Calculated properties

We ran r2SCAN on BaAu5 (space group P6/mmm) and found that its formation enthalpy is -0.5 eV atom⁻¹. We ran our DFT code (PBEsol) on Si: the Si(001) surface with 1 P and 1 H added, and 3 Si removed, structure 6f2cbb and found that its net change in energy since the start is -1.23 eV. We ran VASP (PBEsol with hybrid band edges) on ZnTe doped to 10^15.2 cm⁻³ with lithium, grown at 1000 °C in 10^−1 bar of hydrogen with the anion chemical potential a fraction 1 of the way from the anion-poor to the anion-rich limit, and subsequently annealed at 500 °C and found that its common logarithm of the number of holes per cubic centimeter is 17.90, its log₁₀ of the solubility C_sol in cm⁻³ is 21.08 and its supersaturation Δμ is -1.47 eV. We ran HSE06 on NaAu(IO3)4 (space group C2) and found that its calculated E_g is 3.8 eV. Measurements on NaAu(IO3)4 (P1) find a band gap of 2.6 eV. When Au3Cd (space group I4/mmm) is calculated with PBE, the net magnetic moment μ is 0.0 μ_B/atom. We ran r2SCAN on thorite (ThSiO4) and found that its net magnetic moment μ is 0.0 μ_B/atom. We ran PBE on ScZrTe4 (space group P2/m) and found that its theoretical density is 5.69 g/cc, its energy relative to competing phases is 53 meV per atom, its cohesive energy E_c is 4.25 eV atom⁻¹ and its DOS at E_F is 0.37 per eV per atom. We ran r²SCAN+U on Bi2MoO6 (space group Fmm2) and found that its average volume per atom is 14 Å³ per atom. In the lab, Bi2MoO6 (Pca21) shows a volume of 13.59 Å³/atom (diffraction). We ran r²SCAN+rVV10 on Mg2C (space group Fm-3m) and found that its net magnetic moment μ is 0.0 μ_B/atom. We ran r2SCAN on Ba3SrO4 (space group Pm-3m) and found that its formation enthalpy is -2.8 eV atom⁻¹. We ran r²SCAN+rVV10 on Pd2ZrTe4 (space group P-3m1) and found that its formation enthalpy is -0.6 eV atom⁻¹. When the (110) surface of LiCuO2 (space group Cmme) is calculated with r²SCAN+rVV10, the surface energy per unit area is 0.5 J m-2. We ran r2SCAN on PrYPd2 (space group Pmmn) and found that its theoretical density is 7.79 g/cc, its energy relative to competing phases is 6 meV per atom and its DOS at E_F is 0.62 per eV per atom. We ran r2SCAN on SrCaNi4 (space group R-3m) (remark: the magnetic order is undecided) and found that its net magnetic moment μ is 0.1 μ_B/atom. We ran r2SCAN on Heusler Pd2ZrIn(110) surface and found that its work function φ is 4.0 eV. When GaSb with 10^18.1 zinc dopant atoms per cubic centimetre, synthesized at 675 °C with the anion share set to 0.5 is calculated with VASP (PBEsol), the common logarithm of the number of holes per cubic centimeter is 19.52, the acceptor ionization energy is 0.0105 eV and the supersaturation Δμ is -0.907 eV. When HgCdO2 (space group R-3m) is calculated with r2SCAN, the electronic part of the relative permittivity at the r²SCAN level is 5.14. We ran our DFT code (r²SCAN) on magnesium-doped CuAlO2 with a dopant concentration of 10^19.3 cm⁻³, annealed at 410 °C after growth at 410 °C, an anion share of 0.62, a copper share of 1 and a hydrogen partial pressure of 10^−1 bar (remark: hydrogen from H2 or its compound with the anion, whichever gives it the lower chemical potential) and found that its supersaturation Δμ is -0.669 eV. When MoB2P4(10-10) surface (space group P63mc) is calculated with r2SCAN, the surface energy per unit area is 2.1 J m-2. We ran r2SCAN on MgPd3 (space group P63/mmc) and found that its average volume per atom is 15 Å³ per atom. We ran HSE06 on LiZnAlF6 (space group P-31c) and found that its calculated E_g^dir is 8.60 eV. When Ba3P4 (space group Fdd2) is calculated with r²SCAN+rVV10, the theoretical density is 4.26 g/cc, the energy relative to competing phases is -36 meV per atom and the cohesive energy E_c is 4.17 eV atom⁻¹. When Ni4As3Te2 (space group R3m) is calculated with r2SCAN, the transport spin polarisation P_t (negative for minority spin) is 0.0 %. We ran r²SCAN+rVV10 on Th2N2S(01-11) surface (space group P-3m1) and found that its surface energy per unit area is 1.1 J m-2.